Calculated properties

With DFT-PBEsol, we obtain for RuOsTe4 [P2/m] (remark: without LO-TO splitting) an ω_max(Γ) of 235 cm^-1.
With DFT-HSE06, we obtain for a (010)-oriented surface of Al3Ga2As4Sb [Imm2] (film 6.1 angstroms in thickness) a γ_surf of 0.75 J/m2.
With r2SCAN+D3(BJ), we obtain for B substituting for Se in beta-GaSe [P63/mmc] (1 in 16) a ΔE_sub of 4.36 eV.
With r2SCAN+D3(BJ), we obtain for GaAlS2I2 [Pc] an average distance between Ga and its 4 nearest neighbours of 2.369 angstrom and an average distance between Al and its 4 nearest neighbours of 2.343 angstrom.
Calculations on the (10-10) surface of Sr6RhGa2 [P-62m] (22.9 Å film) with BEEF-vdW (remark: doubtful: it includes the strain energy of another functional's geometry) yield a γ_surf of 0.49 J/m2.
Calculations on the (10-11) surface of Sr4In2Ga [R-3m] (9.5 Å film) with DFT-HSE06 yield a workfunction of 2.75 eV.
With DFT-HSE06, we obtain for Cu2Ti [Fd-3m] an electronic density of states near the Fermi level (within about 0.4 eV) of 0.430 states/eV per atom, a near-E_F spin polarization of -2.46 % and a maximum site-projected spin moment of 1.702 μB.
With DFT-HSE06, we obtain for a (11-20)-oriented surface of In5NP2Sb2 [R3m] (film 4.2 angstroms in thickness) a computed minimum direct energy gap of 2.139 eV.
With DFT-HSE06, we obtain for a (100)-oriented surface of Y2Ge3N4O3 [P-42_1m] (film 3.9 angstroms in thickness) an ionization potential (IP) of 5.26 eV.
Calculations on a (11-20)-oriented surface of LaBaNO [R3m] (film 7.5 angstroms in thickness) with DFT-r2SCAN yield an EA of 0.94 eV.
Calculations on the (110) surface of Ca2Ti3O8 [C2/m] (10.4 Å film) with HISS yield an ionization potential (IP) of 7.68 eV.
Calculations on a (010)-oriented surface of Sn4RhLa2 [Amm2] (film 6.9 angstroms in thickness) with DFT-HSE06 (remark: doubtful: the cell's symmetry or starting geometry may have kept it from a lower structure) yield an electronic density of states near the Fermi level (within about 0.2 eV) of 0.666 states/eV per atom.
With evGW0@r2SCAN, we obtain for a neutral O interstitial in CuBa4NaC2O10 [I-42m] (36-atom host supercell) a computed maximum bandgap in the neighbourhood of the Fermi energy of 4.003 eV and a computed electronic gap between occupied and empty levels of 4.003 eV.
With MVS, we obtain for Heusler InAg2Ce a net magnetic moment μ of 0.27 μ_B/atom.
Calculations on an ultrathin sheet of Pd2CrO6 [C2/m] (3-layer stack) with rVV10 yield a workfunction of 7.36 eV.
With DFT-PBEsol, we obtain for a neutral Ge vacancy in Fe4CoGe2 [R-3m] (28-atom cell) an electronic density of states near the Fermi level (within about 0.4 eV) of 0.777 states/eV per atom, a near-E_F spin polarization of -0.03 % and a maximum site-projected spin moment of 2.305 μB.
With DFT-HSE06, we obtain for La substituting for Y (13-fold site) in Y4Rh3Au [P4/mmm] (1 in 16) an electronic density of states near the Fermi level (within about 0.4 eV) of 0.456 states/eV per atom.
With HISS, we obtain for a (001)-oriented surface of MoV10 [C2/m] (film 11.2 angstroms in thickness) a workfunction of 3.92 eV.
With DFT-r2SCAN, we obtain for a (100)-oriented surface of TiScN [Pnma] (film 10.6 angstroms in thickness) (remark: doubtful: the cells may differ in a second way, such as a distortion that only some of them made, so their differences needn't come from the stated change) a γ_surf of 1.81 J/m2.
When Al0.5In0.5N (alloy, wurtzite, P63mc) is measured, the optical gap is 2.56 eV (film, sputtered on sapphire, degenerate n-type 10^20-10^21 cm-3, Burstein-Moss shifted). Calculations on a (010)-oriented surface of AlInN2 [Pna2_1] (film 13.3 angstroms in thickness) with HSEsol yield a computed minimum direct energy gap of 2.472 eV.
Experimentally, Ti3Sr4O10 (I4/mmm) has a band gap of 3.39 eV (film, 49.3 nm, in the basal plane, ellipsometry and reflectivity). With DFT-HSE06, we obtain for n = 3 Ruddlesden–Popper Ti3Sr4O10 a computed maximum bandgap in the neighbourhood of the Fermi energy of 3.326 eV and a computed electronic gap between occupied and empty levels of 3.326 eV.
Calculations on substitutional Si on the P site (next to 4 In) in Al3In4P2As5 [Cm] (1 out of 6) with DFT-HSE06 yield a computed maximum bandgap in the neighbourhood of the Fermi energy of 1.069 eV and a computed electronic gap between occupied and empty levels of 0.000 eV.
Measurements on MnGeO3 (C2/c) find a = 9.914, b = 9.273, c = 5.274 Å (298 K, neutron powder diffraction, on the paper's own axes). Measurements on MnGeO3 (orthopyroxene, Pbca) find a density of 4.777 g/cm³ (calculated from lattice constants, X-ray diffraction). With DFT-HSE06, we obtain for MnGeO3 [C2/c] (remark: not the ground state) a cell length a of 9.958 angstrom, a lattice constant b of 9.323 angstrom, a lattice parameter c of 5.298 angstrom, a ρ of 4.856 g/cm^3, a mean nearest-neighbour (NN) spacing of 1.815 angstrom and a cell angle beta (conventional cell) of 102.5 °.
Calculations on AgCa2N [Cmcm] with DFT-r2SCAN yield a formation energy from the elements of -0.72 eV/atom.